Computed values

At the GGA-PBEsol level, YFe3GaBi (space group P-6m2, no. 187) shows a net moment of 0.0 μB per atom.
At the rigid-ion Morse (force field) level, tetragonal CaTiO3 ((001) biaxial strain, ε = -2%) shows a volume of 11 Å³ per atom. Experiment gives unstrained CaTiO3 (I4/mcm) a volume of 11.76 Å³/atom (298 K, diffraction).
According to GGA-PBE, CuCo7 (space group P4/mmm, no. 123) has a calculated band gap of 0.0 eV.
According to DFT-LDA, TaAsI (space group P-6m2) has a density of states within about 0.2 eV of the Fermi level of 0.557 states/eV per atom.
According to WC, matlockite-type BaFCl has a calculated smallest direct gap of 5.291 eV.
At the GGA-PBE level, TaMoCN (space group Pmm2) shows a density of 11.73 g/cm³, a mean distance to the nearest neighbour of 2.200 Å, a lattice constant a of 2.853 Å, a lattice constant b of 2.958 Å, a lattice constant c of 5.080 Å and a mean distance from the Mo site to its 6 nearest neighbours of 2.206 Å.
At the GGA-PBE level, NbNO (space group I41md, no. 109) (P = 8 GPa) shows a volume of 13 Å³ per atom. Measurements on NbNO (P21/c) at ambient pressure find a volume of 10.65 Å³/atom (diffraction).
At the r²SCAN+D3(BJ) level, Ga5AlN5P (space group P3m1) (at 8 GPa) shows a density of states within about 0.4 eV of the Fermi level of 0.044 states/eV per atom.
At the HSE level, Li8TiO6 (space group P63cm, no. 185) shows a calculated smallest direct gap of 6.115 eV.
According to GGA-PBE, TiMoCoAl (space group Pmmm) (remark: without LO-TO splitting) has a top optical phonon of 391 cm⁻¹.
At the PET-MAD-S 1.6 (machine-learned potential) level, Be2NiAgAl2 (space group Pm) (at 12 GPa) shows a volume of 12 Å³ per atom.
According to GGA-PBEsol, Mo2RuCu (space group P4mm, no. 99) has a resistivity times mean free path, ρλ (in the basal plane) of 9.631 10⁻¹⁶ Ω m² and a resistivity times mean free path, ρλ (along c) of 10.20 10⁻¹⁶ Ω m².
According to GGA-PBEsol, SnC (space group P3m1, no. 156) has a calculated band gap of 0.7 eV.
At the GGA-PBE level, zinc-blende HgTe (+1.6% [110] uniaxial strain, lateral dimensions fixed) shows an energy relative to the unstrained cell of 1.572 meV/atom and a uniaxial stress, positive in tension of 0.858 GPa.
According to PBE+D3(BJ), WMoSe4 (space group P-6m2) has an energy of formation of -0.6 eV per atom.
According to GGA-PBEsol, a sheet of Bi2BrICl4 (+0.5% biaxial strain in its plane) (remark: doubtful) has an ionization potential of 7.3 eV.
According to DFT-LDA, cubic perovskite SrWO3 has a density of states within about 0.2 eV of the Fermi level of 0.330 states/eV per atom.
According to WC, akimotoite (MgSiO3) (space group R-3) (remark: doubtful: it includes the strain energy of another functional's geometry) has an energy relative to the Pbcn structure of 8.86 meV/atom.
According to PBE+D3(BJ), Hf5S6Se4 (space group P-3m1, no. 164) (P-3m1-type order, 40% pairs of dissimilar atoms) has a density of 6.858 g/cm³, a mean distance to the nearest neighbour of 2.575 Å, a lattice constant a of 3.650 Å and a lattice constant c of 29.39 Å.
According to PET-OMat-S (machine-learned potential), In3Al2NP4 (space group R3m) has an energy of formation of -0.3 eV per atom.
According to DFT-LDA, GaAlO3 (space group R3c) has a mean electron mass of 0.32 electron masses.
At the DFT-LDA level, ScAuCdAl (space group F-43m, no. 216) shows a density of states within about 0.2 eV of the Fermi level of 0.334 states/eV per atom and a mean Fermi velocity of 7.083 10⁵ m/s.
According to GGA-PBE, MgHgF4 (space group Cmmm, no. 65) ((100) biaxial strain, ε = -1.6%) has an energy relative to the unstrained cell of 5.434 meV/atom and a mean in-plane stress, positive in tension of -3.539 GPa.
According to GGA-PBE, Sc2O3 (space group R3m) (+1.2% uniaxial strain along [11-20]) has a volume of 13 Å³ per atom. Experimentally, unstrained Sc2O3 (Ia-3) has a volume of 11.96 Å³/atom (diffraction).
At the GGA-PBEsol level, CsCl-type MgSc shows a bulk modulus of 52 GPa.
At the r²SCAN level, InGaZnO4 (space group R3m, no. 160) (-3% [0001] uniaxial strain) shows a volume of 12 Å³ per atom.
According to GGA-PBE, Ba (space group P63/mmc, no. 194) (remark: without LO-TO splitting) has a top optical phonon of 70 cm⁻¹.
At the PET-OMAD-S (machine-learned potential) level, ScAlN2 (space group R-3m, no. 166) (remark: without LO-TO splitting) shows a top optical phonon of 675 cm⁻¹.
According to GFN1-xTB (tight binding), Mo3TiS5Se3 (space group P3m1, no. 156) (remark: doubtful: it relaxed to a cell whose proportions differ from the given one's by over 8%) has a volume of 19 Å³ per atom.
According to MACE-MPA-0 (machine-learned potential), rhombohedral BaTiO3 ((0001) biaxial strain, ε = -2%) has an energy relative to the unstrained cell of 10.54 meV/atom and a mean in-plane stress, positive in tension of -6.604 GPa.
At the GGA-PBEsol level, InGaSb2 (space group P3m1, no. 156) ((0001) biaxial strain, ε = +2%) shows a lowest optical phonon at the zone centre (negative if imaginary) of 32.54 cm⁻¹.
At the optB88-vdW level, HfMoN2 (space group P-6m2, no. 187) ((11-20) biaxial strain, ε = +1.5%) shows a density of states within about 0.2 eV of the Fermi level of 0.649 states/eV per atom, an energy relative to the unstrained cell of 7.761 meV/atom and a mean in-plane stress, positive in tension of 7.377 GPa.